With r2SCAN, we obtain for Ge3N4 [I-43d] a formation energy of -0.1 eV per atom. Experiment gives Ge3N4 (phase not stated) a formation enthalpy of -65.3 kJ/mol (298 K).

With r2SCAN+rVV10, we obtain for Cd2SiTe4 [I-4] a volume of 32 Å³ per atom.

With r2SCAN, we obtain for LaNiGa [P4/nmm] a volume of 21 Å³ per atom. When LaNiGa (P21/c) is measured, the volume is 20.64 Å³/atom (diffraction).

With r2SCAN+rVV10, we obtain for a (110)-oriented surface of tetragonal strontium magnesium tungstate a surface energy of 1.5 J/m².

With r2SCAN, we obtain for ZrSi$_{2}$O$_{6}$ [P$\bar{3}$1m] a magnetic moment of 0.0 μB per atom.

With r2SCAN, we obtain for Ag$_{7}$Hg(AsO$_{4}$)(SO$_{4}$)Te$_{2}$ [P2$_{1}$] a magnetic moment of 0.0 μB per atom.

Calculations on Ba$_{2}$ZnSb$_{2}$ [Ibam] with HSE06 yield a calculated band gap of 0.8 eV.

With r2SCAN, we obtain for ordered K$_{0.5}$Na$_{0.5}$SrTiTaN$_{4}$ [P4/nmm] a formation energy of -1.3 eV per atom.